Simulation summary

Li2MgPb [Fm-3m, #225], at the lattice parameters of Li2CdPb | PBEsol | softest optical mode frequency at q = 0 (negative if unstable): 132.1 cm^-1
rosiaite (lead metaantimonate), under 1.5 GPa | PBE | softest optical mode frequency at q = 0 (negative if unstable): 74.94 cm^-1 | direction-averaged optical dielectric constant: 4.461 | isotropically averaged refractive index n(λ → ∞): 2.112 | refractive index difference ne − no: -0.050 [lab value: PbSb2O6 (P-31m) at ambient pressure: refractive index 1.92 (at 589 nm, along c, immersion in Cargille liquids)]
ordered In0.25Ga0.25Al0.5P [P3m1, #156], +1.5% (0001) biaxial strain | PBEsol | softest optical mode frequency at q = 0 (negative if unstable): 53.98 cm^-1
zinc-blende AlAs [F-43m], -3% biaxial strain in the (001) plane | PBE+D3 | softest optical mode frequency at q = 0 (negative if unstable): 366.5 cm^-1
AlSn [P-6m2] | PBE | softest optical mode frequency at q = 0 (negative if unstable): 122.3 cm^-1
ordered Al1.5Ga0.5NAs [Fmm2, #42] | PBE | softest optical mode frequency at q = 0 (negative if unstable): 107.9 cm^-1
NiAs-type nickel(II) sulfide, uniaxially strained by -1% along [1-100] | PBEsol | softest optical mode frequency at q = 0 (negative if unstable): 90.30 cm^-1
monoclinic aluminum niobate, biaxially strained by -4.5% in the (001) plane, cell otherwise fixed | SevenNet-l3i5 (machine-learned potential) | softest optical mode frequency at q = 0 (negative if unstable): 121.2 cm^-1